Computed values

calcite-type AlBO₃ by GGA-PBEsol -> volume 8 Å³/atom [experimental value: volume 7.91 Å³/atom (diffraction)]
orthorhombic intermetallic LiGaAl (Cmcm, No. 63) by GGA-PBE -> volume 16 Å³/atom
HgSO4 (Pmn21) by r²SCAN -> volume 13 Å³/atom [experimental value: volume 12.65 Å³/atom (diffraction)]
Cs2ScBrF4 (P4/mmm) by r2SCAN+rVV10 -> volume 23 Å³/atom
cubic intermetallic ScPd (Pm-3m, No. 221) by r²SCAN -> volume 18 Å³/atom [experimental value: volume 17.69 Å³/atom (diffraction)]
cubic barium ruthenium hydride (Ba₂RuH₆) (Fm-3m, No. 225) by r²SCAN -> volume 14 Å³/atom
alpha-NaSbS₂ by HSE -> volume 25 Å³/atom [experimental value: NaSbS2 (P-1): volume 23.95 Å³/atom (diffraction)]
tetragonal lanthanum ruthenium nitride (LaRuN) (P4₂/mmc, No. 131) by r²SCAN -> volume 18 Å³/atom
CaN8 (I4/mmm) by r²SCAN -> volume 19 Å³/atom
trigonal intermetallic PdAuBi₂ (P-3m1, No. 164) by r²SCAN -> volume 24 Å³/atom
cubic intermetallic Sc₂RuZn (Fm-3m, No. 225) by r²SCAN -> volume 17 Å³/atom
MoO3·H2O (P1) by r2SCAN+rVV10 -> volume 11 Å³/atom
rhombohedral strontium tin iodide (Sr₂SnI₆) (R-3m, No. 166) by r2SCAN+rVV10 -> volume 44 Å³/atom
cubic intermetallic ThBi (Fm-3m, No. 225) by r²SCAN -> volume 34 Å³/atom
orthorhombic sodium platinum telluride (Na₂PtTe) (Cmcm, No. 63) by r2SCAN+rVV10 -> volume 23 Å³/atom
trigonal TaSeS (P3m1, No. 156) by r2SCAN+rVV10 -> volume 21 Å³/atom